Relaxed structures from a DFT study of B on Se's site in Sb2Se3 (Pnma)

They can include metastable forms and reference structures, such as a clean host or a free molecule. Learned potentials proposed many of the starting structures, and made any amorphous part.

A periodic cell (BSb24Se35, charge -3), relaxed in r2SCAN+rVV10 with forces of up to 0.12 eV/Å left:
60
Lattice="0 0 -11.609 0 -11.9659 0 -12.0115 0 0" pbc="T T T"
Sb -4.216 -8.893 -11.207
Sb -4.102 -4.808 -11.234
Sb -4.238 -0.915 -11.213
Se -10.473 -5.091 -11.063
Se -10.397 -9.083 -10.989
Se -10.428 -1.024 -10.954
Se -6.632 -4.979 -10.181
Se -6.613 -8.952 -10.134
Se -6.63 -0.96 -10.148
Sb -11.536 -3.03 -9.561
Sb -11.544 -11.042 -9.541
Sb -11.475 -7.058 -9.53
Se -3.433 -10.938 -9.38
Se -3.453 -6.945 -9.371
Se -3.528 -2.947 -9.346
Se -9.405 -3.084 -8.06
Se -9.392 -7.058 -8.015
Sb -5.666 -6.933 -7.876
Se -9.555 -10.976 -7.841
Sb -5.628 -10.916 -7.839
Sb -5.742 -2.952 -7.812
Se -0.671 -1.097 -7.369
Se -0.577 -5.056 -7.35
Se -0.579 -8.991 -7.167
Se -4.502 -8.898 -6.484
Se -4.522 -4.928 -6.479
Se -4.507 -0.987 -6.483
Sb -10.15 -5.039 -6.411
Sb -10.545 -0.776 -5.876
Sb -10.514 -9.355 -5.56
Sb -1.787 -10.961 -5.467
Sb -1.739 -7.001 -5.378
Sb -1.754 -3.024 -5.326
Se -7.532 -11.013 -5.201
Se -7.548 -6.987 -5.167
Se -7.579 -3.025 -5.16
B -11.719 -11.135 -4.579
Se -11.404 -3.067 -4.294
Se -11.425 -6.975 -4.25
Sb -6.333 -5.009 -3.858
Sb -6.373 -1.018 -3.854
Sb -6.37 -8.976 -3.81
Se -2.533 -8.994 -3.611
Se -2.566 -5.005 -3.554
Se -2.466 -1.041 -3.562
Sb -0.039 -0.466 -2.637
Se -8.548 -8.978 -2.279
Se -8.524 -0.998 -2.264
Se -8.497 -4.978 -2.249
Sb -0.388 -8.93 -1.995
Sb -0.468 -4.905 -1.821
Se -5.351 -6.999 -1.551
Se -5.36 -10.953 -1.518
Se -5.353 -2.955 -1.478
Se -1.469 -10.951 -0.752
Se -1.575 -7.019 -0.605
Sb -7.779 -10.97 -0.479
Sb -7.712 -6.935 -0.417
Sb -7.738 -3.05 -0.382
Se -1.671 -3.128 -0.447

A periodic cell (BSb24Se35, charge -1), relaxed in r2SCAN+rVV10 with forces of up to 0.18 eV/Å left:
60
Lattice="0 0 -11.609 0 -11.9659 0 -12.0115 0 0" pbc="T T T"
Sb -4.293 -9.031 -11.243
Sb -4.322 -5.019 -11.237
Sb -4.344 -1.048 -11.24
Se -10.585 -1.023 -11.075
Se -10.505 -4.939 -11.024
Se -10.456 -9.012 -10.925
Se -6.678 -9.03 -10.202
Se -6.73 -5.062 -10.213
Se -6.713 -1.048 -10.16
Sb -11.751 -11.089 -9.599
Sb -11.752 -2.951 -9.643
Se -3.484 -11.008 -9.447
Sb -11.689 -6.995 -9.39
Se -3.507 -7.027 -9.435
Se -3.579 -3.048 -9.414
Se -9.55 -11.003 -8.154
Se -9.425 -6.896 -8.106
Se -9.51 -2.93 -8.126
Sb -5.659 -10.998 -7.861
Sb -5.671 -7.019 -7.831
Sb -5.726 -3.007 -7.822
Se -0.725 -0.972 -7.499
Se -0.553 -8.936 -7.421
Se -0.617 -5.012 -7.387
Se -4.449 -8.983 -6.485
Se -4.502 -5.006 -6.505
Se -4.506 -1.021 -6.517
Sb -10.418 -1.058 -6.411
Sb -10.238 -4.961 -6.321
Sb -10.294 -9.028 -6.129
Sb -1.647 -7.028 -5.465
Se -7.567 -11.06 -5.286
Se -7.539 -7.067 -5.237
Se -7.568 -3.087 -5.216
Sb -1.891 -3.001 -5.235
Se -11.261 -6.937 -4.488
Se -11.421 -2.978 -4.443
Sb -11.826 -10.832 -4.273
Sb -6.316 -9.086 -4.01
Se -2.018 -9.416 -3.888
Sb -6.336 -5.064 -3.869
Sb -6.395 -1.091 -3.865
Se -2.448 -5.066 -3.584
Se -2.735 -1.148 -3.577
B -0.643 -9.767 -2.395
Se -8.508 -9.08 -2.368
Se -8.552 -5.059 -2.34
Se -8.618 -1.044 -2.349
Sb -0.58 -1.072 -2.091
Sb -0.311 -4.861 -1.684
Se -5.405 -11.047 -1.557
Sb -11.415 -8.04 -1.617
Se -5.382 -7.033 -1.593
Se -5.442 -3.027 -1.582
Se -1.465 -10.857 -0.886
Se -1.579 -6.864 -0.597
Sb -7.805 -11.07 -0.522
Sb -7.77 -7.068 -0.53
Sb -7.848 -3.097 -0.528
Se -1.679 -2.955 -0.487

A periodic cell (BSb24Se35, charge +1), relaxed in r2SCAN+rVV10 with forces of up to 0.19 eV/Å left:
60
Lattice="0 0 -11.609 0 -11.9659 0 -12.0115 0 0" pbc="T T T"
Sb -4.282 -9.054 -11.222
Sb -4.307 -5.068 -11.234
Sb -4.307 -1.053 -11.226
Se -10.564 -9.007 -10.957
Se -10.46 -4.964 -10.957
Se -10.539 -1.086 -11.015
Se -6.654 -9.052 -10.185
Se -6.696 -5.082 -10.208
Se -6.671 -1.104 -10.153
Sb -11.809 -6.985 -9.561
Sb -11.758 -2.999 -9.631
Sb -11.839 -11.007 -9.545
Se -3.476 -11.04 -9.426
Se -3.479 -7.059 -9.433
Se -3.474 -3.082 -9.426
Se -9.49 -11.006 -8.341
Se -9.507 -7.015 -8.179
Se -9.494 -3.021 -8.134
Sb -5.631 -11.03 -7.822
Sb -5.626 -7.039 -7.79
Sb -5.606 -3.02 -7.834
Se -0.626 -9.001 -7.604
Se -0.595 -0.958 -7.395
Se -0.663 -5.017 -7.302
Sb -10.263 -8.966 -6.558
Se -4.423 -9.026 -6.465
Se -4.445 -5.036 -6.458
Sb -10.183 -1.07 -6.489
Se -4.431 -1.033 -6.475
Sb -10.285 -4.98 -6.189
Sb -1.775 -6.787 -5.359
Sb -1.671 -2.816 -5.412
Se -7.587 -11.086 -5.3
Se -7.562 -7.109 -5.266
Se -7.541 -3.109 -5.251
Se -11.344 -7.053 -4.522
Se -11.247 -2.95 -4.483
Sb -0.927 -10.797 -4.406
Sb -6.338 -9.109 -4.025
Sb -6.368 -5.096 -3.864
Sb -6.393 -1.097 -3.907
Se -2.372 -4.873 -3.597
Se -2.341 -0.879 -3.579
Se -2.518 -9.025 -3.408
Se -8.527 -9.122 -2.361
B -0.988 -9.814 -2.289
Se -8.569 -5.089 -2.339
Se -8.569 -1.071 -2.338
Sb -0.197 -4.886 -1.77
Sb -11.504 -8.188 -1.707
Sb -0.186 -0.976 -1.699
Se -5.377 -7.06 -1.586
Se -5.382 -3.076 -1.616
Se -5.383 -11.067 -1.546
Se -1.571 -10.952 -0.714
Se -1.53 -6.8 -0.614
Se -1.554 -2.932 -0.613
Sb -7.765 -11.085 -0.518
Sb -7.763 -7.098 -0.541
Sb -7.762 -3.104 -0.536

A periodic cell (BSb24Se35, charge -2, atomic moments summing to 0.6 μB), relaxed in r2SCAN+rVV10 with forces of up to 0.10 eV/Å left:
60
Lattice="0 0 -11.609 0 -11.9659 0 -12.0115 0 0" pbc="T T T"
Sb -4.231 -8.901 -11.199
Sb -4.121 -4.82 -11.224
Sb -4.24 -0.921 -11.21
Se -10.438 -9.052 -10.979
Se -10.469 -5.1 -11.042
Se -10.435 -1.025 -10.943
Se -6.627 -4.971 -10.177
Se -6.622 -8.955 -10.128
Se -6.63 -0.962 -10.149
Sb -11.606 -11.048 -9.578
Sb -11.56 -3.027 -9.557
Sb -11.528 -7.039 -9.537
Se -3.437 -10.937 -9.38
Se -3.443 -6.948 -9.375
Se -3.525 -2.942 -9.354
Se -9.409 -3.115 -8.07
Se -9.436 -7.082 -7.999
Se -9.569 -10.967 -7.879
Sb -5.651 -6.928 -7.866
Sb -5.63 -10.911 -7.837
Sb -5.731 -2.947 -7.808
Se -0.605 -5.03 -7.316
Se -0.631 -1.069 -7.33
Se -0.689 -9.009 -7.209
Se -4.505 -8.9 -6.468
Se -4.507 -4.922 -6.474
Se -4.505 -0.979 -6.472
Sb -10.168 -5.07 -6.401
Sb -10.434 -0.836 -5.926
Sb -10.574 -9.384 -5.732
Sb -1.816 -10.913 -5.406
Sb -1.753 -6.958 -5.356
Sb -1.764 -3.015 -5.344
Se -7.543 -11.006 -5.21
Se -7.546 -6.98 -5.178
Se -7.575 -3.026 -5.172
B -11.682 -11.212 -4.652
Se -11.419 -7.003 -4.282
Se -11.404 -3.017 -4.281
Sb -6.339 -5.004 -3.853
Sb -6.391 -1.014 -3.854
Sb -6.383 -8.972 -3.808
Se -2.515 -8.986 -3.583
Se -2.491 -1.039 -3.551
Se -2.54 -4.989 -3.544
Sb -0.06 -0.55 -2.68
Se -8.561 -8.974 -2.28
Se -8.538 -0.994 -2.264
Se -8.506 -4.978 -2.248
Sb -0.366 -8.946 -1.949
Sb -0.427 -4.911 -1.808
Se -5.35 -6.996 -1.558
Se -5.367 -10.949 -1.52
Se -5.352 -2.958 -1.481
Se -1.479 -10.966 -0.76
Se -1.553 -7.03 -0.616
Sb -7.772 -10.968 -0.478
Se -1.641 -3.128 -0.459
Sb -7.711 -6.939 -0.434
Sb -7.733 -3.043 -0.39

A periodic cell (BSb24Se35, atomic moments summing to 0.5 μB), relaxed in r2SCAN+rVV10:
60
Lattice="0 0 -11.609 0 -11.9659 0 -12.0115 0 0" pbc="T T T"
Sb -4.286 -9.037 -11.224
Sb -4.336 -5.048 -11.226
Sb -4.332 -1.048 -11.22
Se -10.581 -1.052 -11.052
Se -10.5 -4.956 -10.982
Se -10.529 -9.019 -10.944
Se -6.663 -9.04 -10.187
Se -6.728 -5.072 -10.204
Se -6.695 -1.074 -10.142
Sb -11.824 -11.045 -9.575
Sb -11.758 -2.994 -9.639
Se -3.489 -11.021 -9.436
Sb -11.78 -7.012 -9.439
Se -3.49 -7.038 -9.434
Se -3.507 -3.066 -9.417
Se -9.543 -10.98 -8.25
Se -9.519 -7.036 -8.097
Se -9.503 -2.968 -8.139
Sb -5.646 -11.012 -7.827
Sb -5.647 -7.019 -7.803
Sb -5.64 -3.011 -7.817
Se -0.697 -8.977 -7.54
Se -0.64 -5.005 -7.362
Se -0.667 -0.959 -7.44
Se -4.447 -8.997 -6.47
Se -4.462 -5.021 -6.47
Sb -10.281 -1.06 -6.49
Se -4.455 -1.021 -6.482
Sb -10.415 -9.053 -6.316
Sb -10.274 -4.992 -6.242
Sb -1.731 -6.862 -5.403
Sb -1.754 -2.829 -5.352
Se -7.566 -11.07 -5.298
Se -7.551 -7.098 -5.249
Se -7.536 -3.092 -5.236
Se -11.315 -6.977 -4.5
Se -11.312 -2.969 -4.485
Sb -0.382 -10.86 -4.371
Sb -6.329 -9.1 -4.005
Sb -6.362 -5.085 -3.858
Sb -6.375 -1.088 -3.888
Se -2.289 -9.196 -3.679
Se -2.418 -4.923 -3.614
Se -2.412 -0.913 -3.641
Se -8.514 -9.104 -2.351
B -0.843 -9.814 -2.336
Se -8.569 -5.077 -2.331
Se -8.569 -1.064 -2.34
Sb -0.289 -4.868 -1.773
Sb -0.327 -1.004 -1.81
Sb -11.466 -8.138 -1.658
Se -5.382 -7.05 -1.589
Se -5.414 -3.049 -1.602
Se -5.391 -11.06 -1.548
Se -1.558 -10.909 -0.783
Se -1.581 -6.836 -0.67
Se -1.641 -2.939 -0.588
Sb -7.787 -11.079 -0.523
Sb -7.765 -7.081 -0.521
Sb -7.803 -3.112 -0.521

A periodic cell (BSb24Se35, charge +3), relaxed in r2SCAN+rVV10 with forces of up to 0.23 eV/Å left:
60
Lattice="0 0 -11.609 0 -11.9659 0 -12.0115 0 0" pbc="T T T"
Sb -4.255 -8.943 -11.235
Sb -4.276 -0.955 -11.232
Sb -4.117 -4.95 -11.106
Se -10.557 -9.004 -11.043
Se -10.438 -5.006 -10.96
Se -10.534 -1.059 -11.048
Se -6.752 -4.989 -10.27
Se -6.664 -8.93 -10.115
Se -6.674 -0.989 -10.096
Sb -11.732 -11.008 -9.711
Sb -11.688 -3.02 -9.666
Sb -11.691 -7.036 -9.623
Se -3.493 -10.938 -9.397
Se -3.566 -6.923 -9.352
Se -3.568 -3.002 -9.351
Se -9.543 -11.001 -8.158
Se -9.532 -7.064 -7.981
Se -9.543 -2.999 -7.994
Sb -5.631 -10.927 -7.916
Sb -5.731 -6.916 -7.634
Sb -5.738 -2.963 -7.642
Se -0.786 -8.977 -7.432
Se -0.763 -0.989 -7.334
Se -0.701 -4.993 -7.246
Sb -10.456 -9.065 -6.397
Se -4.516 -8.922 -6.433
Se -4.463 -4.932 -6.382
Sb -10.387 -1.013 -6.384
Se -4.535 -0.949 -6.432
Sb -10.382 -5.028 -6.128
Sb -1.813 -6.942 -5.356
Sb -1.776 -2.967 -5.378
Sb -1.526 -10.94 -5.232
Se -7.53 -6.95 -5.166
Se -7.536 -3.047 -5.171
Se -7.634 -11.005 -5.098
Se -11.448 -7.045 -4.302
Se -11.414 -2.969 -4.314
Sb -6.255 -8.85 -3.854
Sb -6.307 -4.994 -3.804
Sb -6.28 -1.153 -3.83
Se -2.632 -8.997 -3.579
Se -2.568 -0.941 -3.59
Se -2.536 -4.988 -3.539
B -8.448 -10.968 -3.322
Se -8.675 -9.232 -2.476
Se -8.65 -0.733 -2.443
Se -8.545 -4.979 -2.263
Sb -0.507 -9.032 -2.03
Sb -0.356 -4.998 -2.02
Sb -0.467 -0.938 -1.992
Se -5.411 -7.029 -1.611
Se -5.419 -2.924 -1.571
Se -5.41 -10.944 -1.419
Se -1.679 -10.964 -0.586
Se -1.53 -6.959 -0.593
Se -1.553 -2.992 -0.633
Sb -7.715 -6.835 -0.391
Sb -7.728 -3.139 -0.37
Sb -7.689 -10.942 -0.129

A periodic cell (BSb24Se35, charge +2, atomic moments summing to 0.6 μB), relaxed in r2SCAN+rVV10 with forces of up to 0.18 eV/Å left:
60
Lattice="0 0 -11.609 0 -11.9659 0 -12.0115 0 0" pbc="T T T"
Sb -4.287 -9.062 -11.216
Sb -4.296 -5.078 -11.236
Sb -4.334 -1.059 -11.202
Se -10.576 -8.974 -10.984
Se -10.452 -4.952 -10.988
Se -10.543 -1.083 -10.995
Se -6.66 -9.057 -10.175
Se -6.671 -5.076 -10.191
Se -6.699 -1.097 -10.131
Sb -11.762 -3.012 -9.654
Sb -11.815 -6.969 -9.585
Sb -11.839 -11.001 -9.509
Se -3.475 -11.042 -9.418
Se -3.47 -7.066 -9.432
Se -3.477 -3.088 -9.425
Se -9.473 -10.975 -8.353
Se -9.519 -6.99 -8.196
Se -9.499 -3.059 -8.137
Sb -5.626 -11.038 -7.79
Sb -5.621 -7.047 -7.794
Sb -5.6 -3.022 -7.807
Se -0.612 -8.978 -7.607
Se -0.584 -0.937 -7.423
Se -0.672 -5.028 -7.267
Sb -10.235 -8.971 -6.591
Se -4.442 -5.042 -6.455
Sb -10.17 -1.079 -6.501
Se -4.419 -1.035 -6.457
Se -4.442 -9.026 -6.428
Sb -10.28 -4.959 -6.187
Sb -1.678 -2.823 -5.416
Se -7.602 -11.095 -5.297
Se -7.582 -7.094 -5.275
Sb -1.778 -6.762 -5.341
Se -7.54 -3.106 -5.249
Sb -1.051 -10.81 -4.477
Se -11.238 -2.905 -4.5
Se -11.365 -7.064 -4.446
Sb -6.382 -9.095 -4.034
Sb -6.373 -5.096 -3.858
Sb -6.395 -1.093 -3.891
Se -2.386 -4.825 -3.599
Se -2.355 -0.921 -3.559
Se -2.587 -9.021 -3.391
B -1.076 -9.885 -2.348
Se -8.581 -9.104 -2.331
Se -8.57 -5.09 -2.331
Se -8.574 -1.079 -2.328
Sb -11.538 -8.303 -1.768
Sb -0.171 -4.818 -1.836
Sb -0.175 -0.978 -1.711
Se -5.383 -7.067 -1.58
Se -5.378 -3.089 -1.599
Se -5.402 -11.067 -1.54
Se -1.581 -10.957 -0.724
Se -1.468 -6.774 -0.717
Se -1.544 -2.931 -0.609
Sb -7.771 -11.109 -0.486
Sb -7.752 -7.091 -0.503
Sb -7.768 -3.118 -0.537

A periodic cell (BSb24Se35, charge +5), relaxed in r2SCAN+rVV10 with forces of up to 0.26 eV/Å left:
60
Lattice="0 0 -11.609 0 -11.9659 0 -12.0115 0 0" pbc="T T T"
Sb -4.272 -8.942 -11.239
Sb -4.282 -0.978 -11.235
Sb -4.191 -4.964 -11.08
Se -10.559 -8.989 -11.002
Se -10.547 -1.05 -11.017
Se -10.504 -4.997 -10.88
Se -6.78 -4.989 -10.271
Se -6.676 -8.939 -10.106
Se -6.666 -0.999 -10.085
Sb -11.753 -10.991 -9.665
Sb -11.759 -6.984 -9.586
Sb -11.776 -3.017 -9.628
Se -3.511 -10.951 -9.385
Se -3.579 -6.934 -9.357
Se -3.57 -3.015 -9.35
Se -9.493 -10.985 -8.181
Sb -5.705 -10.936 -7.996
Se -9.559 -7.083 -8.029
Se -9.59 -2.917 -8.031
Sb -5.729 -3.004 -7.657
Sb -5.733 -6.887 -7.635
Se -0.725 -9.047 -7.295
Se -0.675 -4.992 -7.295
Se -0.732 -0.903 -7.241
Sb -10.295 -9.025 -6.427
Se -4.576 -8.934 -6.442
Se -4.465 -4.939 -6.357
Sb -10.289 -0.998 -6.394
Se -4.611 -0.948 -6.428
Sb -10.4 -4.995 -6.081
Sb -2.253 -10.97 -5.57
Sb -1.773 -6.992 -5.359
Sb -1.785 -2.956 -5.349
Se -7.551 -6.973 -5.172
Se -7.548 -3.061 -5.182
Se -7.607 -11.008 -5.08
Se -11.395 -6.977 -4.308
Se -11.392 -3.008 -4.323
Sb -6.249 -8.859 -3.865
Sb -6.337 -5.006 -3.824
Sb -6.291 -1.175 -3.818
Se -2.393 -9.101 -3.649
Se -2.406 -0.864 -3.638
Se -2.547 -4.99 -3.548
B -8.438 -10.977 -3.312
Se -8.665 -9.24 -2.463
Se -8.675 -0.748 -2.453
Se -8.566 -4.98 -2.253
Sb -0.333 -4.996 -2.148
Sb -0.258 -9.025 -1.789
Sb -0.261 -0.923 -1.792
Se -5.412 -7.025 -1.589
Se -5.414 -2.943 -1.573
Se -5.397 -10.966 -1.438
Se -1.536 -7.033 -0.681
Se -1.541 -2.912 -0.713
Se -1.613 -10.941 -0.541
Sb -7.724 -6.846 -0.412
Sb -7.72 -3.116 -0.394
Sb -7.673 -10.942 -0.149

A periodic cell (BSb24Se35, charge +4, atomic moments summing to 0.5 μB), relaxed in r2SCAN+rVV10 with forces of up to 0.24 eV/Å left:
60
Lattice="0 0 -11.609 0 -11.9659 0 -12.0115 0 0" pbc="T T T"
Sb -4.274 -8.948 -11.226
Sb -4.285 -0.956 -11.232
Sb -4.176 -4.96 -11.089
Se -10.583 -8.993 -11.035
Se -10.543 -1.06 -11.023
Se -10.482 -5.008 -10.935
Se -6.781 -4.987 -10.28
Se -6.682 -8.94 -10.108
Se -6.678 -0.991 -10.093
Sb -11.756 -10.999 -9.703
Sb -11.761 -7.012 -9.658
Sb -11.744 -3.023 -9.67
Se -3.494 -10.948 -9.384
Se -3.585 -6.931 -9.351
Se -3.571 -3.009 -9.355
Se -9.526 -10.991 -8.18
Se -9.578 -7.035 -8.05
Se -9.58 -2.974 -8.021
Sb -5.648 -10.93 -7.93
Sb -5.741 -6.918 -7.622
Sb -5.724 -2.961 -7.643
Se -0.77 -9.021 -7.353
Se -0.775 -0.943 -7.285
Se -0.723 -4.985 -7.246
Sb -10.358 -8.999 -6.462
Se -4.54 -8.92 -6.416
Se -4.472 -4.938 -6.368
Sb -10.341 -1.022 -6.422
Se -4.554 -0.946 -6.413
Sb -10.411 -5.005 -6.107
Sb -1.805 -6.972 -5.375
Sb -1.782 -2.952 -5.376
Se -7.562 -6.954 -5.177
Se -7.56 -3.055 -5.185
Se -7.638 -11.01 -5.098
Sb -1.228 -10.956 -5.081
Se -11.44 -7.016 -4.302
Se -11.408 -2.988 -4.314
Sb -6.278 -8.85 -3.877
Sb -6.299 -1.159 -3.857
Sb -6.333 -4.996 -3.815
Se -2.554 -9.079 -3.622
Se -2.547 -4.99 -3.554
Se -2.488 -0.884 -3.601
B -8.458 -10.973 -3.322
Se -8.695 -9.236 -2.485
Se -8.677 -0.743 -2.457
Se -8.562 -4.982 -2.26
Sb -0.353 -5.002 -2.107
Sb -0.438 -9.014 -1.936
Sb -0.387 -0.961 -1.886
Se -5.411 -7.029 -1.604
Se -5.413 -2.938 -1.578
Se -5.415 -10.952 -1.427
Se -1.556 -2.973 -0.659
Se -1.647 -10.964 -0.554
Se -1.557 -6.99 -0.644
Sb -7.719 -6.85 -0.409
Sb -7.72 -3.122 -0.401
Sb -7.686 -10.948 -0.137

A periodic cell (BSb24Se35, charge -3), relaxed in r2SCAN+rVV10 with forces of up to 0.14 eV/Å left:
60
Lattice="0 0 -11.609 0 -11.9659 0 -12.0115 0 0" pbc="T T T"
Sb -4.288 -5.019 -11.18
Se -10.363 -8.923 -11.021
Se -10.417 -4.978 -10.974
Se -10.349 -1.028 -11.005
Sb -4.246 -0.901 -10.955
Sb -4.252 -9.134 -10.937
Se -6.687 -5.052 -10.224
Se -6.785 -8.985 -10.118
Se -6.758 -1.072 -10.088
Sb -11.591 -6.978 -9.652
Sb -11.626 -2.96 -9.688
Sb -11.171 -10.946 -9.414
Se -3.486 -7.017 -9.307
Se -3.476 -3.048 -9.331
Se -3.6 -11.012 -9.21
Sb -7.212 -10.969 -8.092
Se -9.442 -6.953 -8.052
Se -9.471 -2.963 -8.066
B -9.485 -10.936 -7.902
Sb -5.615 -6.999 -7.618
Sb -5.598 -3.006 -7.631
Se -0.548 -8.945 -7.279
Se -0.61 -4.942 -7.324
Se -0.566 -0.933 -7.279
Sb -10.05 -9.151 -6.448
Se -4.516 -8.923 -6.36
Se -4.396 -5 -6.359
Sb -10.064 -0.752 -6.436
Se -4.463 -1.117 -6.345
Sb -10.298 -4.92 -6.198
Sb -1.642 -10.892 -5.417
Sb -1.701 -6.959 -5.363
Sb -1.709 -2.832 -5.374
Se -7.557 -11.089 -5.154
Se -7.51 -3.09 -5.161
Se -7.52 -7.021 -5.144
Se -11.315 -10.929 -4.319
Se -11.382 -6.88 -4.223
Se -11.363 -2.983 -4.245
Sb -6.196 -8.996 -3.981
Sb -6.184 -1.125 -3.952
Sb -6.263 -5.053 -3.749
Se -2.464 -8.932 -3.572
Se -2.542 -4.925 -3.553
Se -2.451 -0.928 -3.56
Se -8.504 -9.039 -2.374
Se -8.487 -1.066 -2.371
Se -8.548 -5.024 -2.333
Sb -0.314 -4.918 -2.153
Sb -0.334 -8.921 -1.947
Sb -0.309 -0.892 -1.942
Se -5.366 -7.055 -1.588
Se -5.36 -3.043 -1.559
Se -5.318 -11.019 -1.484
Sb -7.77 -11.044 -0.666
Se -1.507 -10.893 -0.599
Sb -7.768 -7.062 -0.557
Se -1.491 -6.926 -0.621
Se -1.484 -2.871 -0.617
Sb -7.76 -3.067 -0.519

A periodic cell (BSb24Se35, charge -1), relaxed in r2SCAN+rVV10 with forces of up to 0.27 eV/Å left:
60
Lattice="0 0 -11.609 0 -11.9659 0 -12.0115 0 0" pbc="T T T"
Sb -4.203 -8.867 -11.123
Se -10.36 -5.025 -11.129
Sb -4.192 -4.893 -11.115
Se -10.398 -1.133 -11.055
Sb -4.23 -0.918 -11.103
Se -10.541 -8.959 -10.795
Se -6.611 -8.915 -10.078
Se -6.626 -0.96 -10.052
Sb -0.48 -11.877 -9.954
Se -6.586 -4.946 -10.049
Sb -11.588 -3.104 -9.815
Sb -11.495 -6.852 -9.516
Se -3.49 -10.884 -9.271
B -11.277 -10.105 -9.303
Se -3.421 -6.942 -9.293
Se -3.43 -2.921 -9.298
Se -9.353 -6.765 -8.02
Se -9.558 -2.892 -8.018
Sb -5.626 -6.917 -7.762
Sb -5.644 -2.929 -7.781
Sb -5.662 -10.877 -7.676
Se -0.235 -9.214 -7.671
Sb -9.827 -10.194 -7.53
Se -0.654 -4.986 -7.122
Se -0.724 -1.038 -7.032
Se -4.449 -8.901 -6.355
Se -4.441 -4.912 -6.421
Se -4.464 -0.918 -6.391
Sb -10.178 -4.935 -6.329
Sb -10.318 -0.749 -6.123
Sb -1.73 -3.059 -5.336
Sb -1.761 -11.021 -5.201
Se -7.515 -3.001 -5.151
Se -7.534 -10.994 -5.132
Se -7.531 -6.978 -5.135
Sb -1.67 -7.015 -5.117
Se -11.403 -10.955 -4.162
Se -11.333 -7.039 -4.12
Se -11.473 -3.048 -4.078
Sb -6.349 -8.95 -3.79
Sb -6.3 -4.992 -3.842
Sb -6.324 -1.002 -3.823
Se -2.572 -5.123 -3.48
Se -2.558 -0.963 -3.48
Se -2.509 -8.988 -3.33
Se -8.521 -8.945 -2.192
Se -8.446 -4.952 -2.232
Se -8.49 -0.976 -2.218
Sb -0.258 -1.061 -2.141
Sb -0.301 -5.013 -2.01
Sb -0.277 -8.837 -1.87
Se -5.311 -6.942 -1.462
Se -5.339 -10.933 -1.448
Se -5.273 -2.945 -1.424
Se -1.551 -2.995 -0.663
Se -1.523 -10.975 -0.62
Se -1.494 -6.957 -0.486
Sb -7.715 -10.943 -0.411
Sb -7.69 -6.952 -0.398
Sb -7.684 -2.988 -0.418

A periodic cell (BSb24Se35, charge +1), relaxed in r2SCAN+rVV10 with forces of up to 0.21 eV/Å left:
60
Lattice="0 0 -11.609 0 -11.9659 0 -12.0115 0 0" pbc="T T T"
Sb -4.231 -8.94 -11.213
Sb -4.233 -4.95 -11.184
Sb -4.211 -0.969 -11.189
Se -10.554 -5.117 -11.046
Se -10.516 -0.949 -11.047
Se -6.585 -8.961 -10.108
Se -6.608 -4.934 -10.111
Se -6.586 -1.003 -10.125
Sb -11.836 -10.778 -9.861
Sb -11.831 -7.229 -9.815
Sb -11.697 -3.016 -9.827
Se -3.422 -10.947 -9.4
Se -3.449 -6.951 -9.394
Se -3.396 -2.973 -9.374
Se -9.704 -10.66 -8.219
Se -9.693 -7.345 -8.214
Se -9.526 -3.016 -8.206
Sb -5.616 -10.94 -7.852
Sb -5.634 -6.939 -7.849
Sb -5.577 -2.952 -7.83
Se -0.587 -8.991 -7.461
Se -0.687 -5.019 -7.472
Se -0.674 -0.998 -7.434
B -10.535 -9.02 -7.3
Se -4.471 -8.929 -6.466
Sb -10.308 -5.049 -6.466
Se -4.462 -4.961 -6.458
Sb -10.298 -0.998 -6.452
Se -4.448 -0.936 -6.451
Sb -1.788 -11.02 -5.62
Sb -1.802 -6.977 -5.619
Sb -1.718 -3.005 -5.514
Se -7.504 -10.986 -5.227
Se -7.533 -7.002 -5.224
Se -7.54 -3.012 -5.223
Sb -9.877 -9.002 -5.109
Se -11.299 -3.027 -4.52
Se -11.446 -11.023 -4.387
Se -11.446 -6.956 -4.412
Sb -6.349 -8.985 -3.816
Sb -6.382 -4.969 -3.835
Sb -6.364 -1.053 -3.82
Se -2.555 -8.986 -3.741
Se -2.457 -5.004 -3.706
Se -2.446 -1.001 -3.705
Se -8.535 -0.965 -2.265
Sb -0.481 -8.97 -2.183
Se -8.538 -4.995 -2.248
Se -8.484 -8.962 -2.13
Sb -0.323 -4.975 -2.061
Sb -0.305 -1.015 -2.042
Se -5.371 -2.978 -1.557
Se -5.35 -10.971 -1.499
Se -5.347 -6.941 -1.489
Se -1.561 -10.962 -0.763
Se -1.597 -6.959 -0.781
Se -1.554 -2.984 -0.754
Sb -7.755 -2.978 -0.478
Sb -7.712 -10.99 -0.4
Sb -7.712 -6.946 -0.395
